Computed values

MACE-MPA-0 (machine-learned potential) predicts that 14H-SiC (P3m1) (+0.8% biaxial strain in the (0001) plane) has a volume of 10.7 Å³/atom. When unstrained SiC (P3m1) is measured, the volume is 10.35 Å³/atom (diffraction). PET-OMAD-S+D3(BJ) (machine-learned potential) predicts that Cs2NaInCl6 (Fm-3m) (+0.8% biaxial strain in the (001) plane) has an energy relative to the unstrained cell of 0.622 meV/atom and a mean in-plane stress, positive in tension of 0.439 GPa. GGA-PBEsol gives TaVO5 (Pm, no. 6) (remark: doubtful) an electron effective mass of 1.05 m_e. SevenNet-l3i5 (machine-learned potential) predicts that Ba5OSe4 (I4/mmm) has a lowest optical phonon at the zone centre (negative if imaginary) of -144.4 cm⁻¹. GGA-PBEsol predicts that Na2NiGeO4 (P-3m1, no. 164) has a formation energy of -1.00 eV/atom. GGA-PBEsol gives KBe2BO3F2 (R32, no. 155) a static dielectric constant of 5.7. PET-OMAD-S (machine-learned potential) gives orthorhombic tridymite (silica) (C222_1, no. 20) (ε_biax = +3% in the (100) plane) a volume of 16.6 Å³/atom. In the lab, unstrained SiO2 (C2221) shows a volume of 15.08 Å³/atom (diffraction). RPBE predicts that Ga2LuAlO6 (R3, no. 146) has a calculated band gap of 3.37 eV. PET-OMat-S (machine-learned potential) gives BaFCl (P4/nmm, no. 129) (ε_biax = -1.5% in the (100) plane) a volume of 23.9 Å³/atom. Experiment gives unstrained BaFCl (P4/nmm) a volume of 23.56 Å³/atom (diffraction). DFT-LDA gives graphite (C) (P63/mmc) (-2.4% biaxial strain in the (0001) plane) an energy relative to the unstrained cell of 44.35 meV/atom and a mean in-plane stress, positive in tension of -35.35 GPa. GGA-PBEsol predicts that cadmium metastannate (R3c, no. 161) (remark: without LO-TO splitting) has a highest zone-center phonon of 676 cm-1. RPBE predicts that lithium metatitanate (C2/m, no. 12) (C2/m-ordered, unlike-pair fraction 39%) (remark: doubtful: it includes the strain energy of another functional's geometry) has a formation energy of -2.30 eV/atom. Experimentally, Li2TiO3 (C2/c) has a formation enthalpy of -1671 kJ/mol (298.15 K, National Bureau of Standards selected value). GGA-PBEsol gives ScPb2TaO6 (Pmm2, no. 25) a lowest optical phonon at the zone centre (negative if imaginary) of -80.58 cm⁻¹, a mean electronic relative permittivity of 6.431 and a long-wavelength refractive index (mean over directions) of 2.536. Experiment gives ScPb2TaO6 (perovskite) a refractive index of 2.489 (single crystal, at 590 nm, prism critical angle). GGA-PBEsol predicts that Pd6Ge2Si (P-6) (-3.6% biaxial strain in the (0001) plane) has a density of states within about 0.2 eV of the Fermi level of 0.223 states/eV per atom, an energy relative to the unstrained cell of 15.41 meV/atom and a mean in-plane stress, positive in tension of -4.911 GPa. GGA-PBEsol predicts that TaVSi2 (R-3m, no. 166) has a volume of 15.3 Å³/atom. GGA-PBEsol predicts that zinc telluride (F-43m, no. 216) has a calculated smallest direct gap of 1.269 eV. Experiment gives it a band gap of 2.26 eV (cubic, 300 K).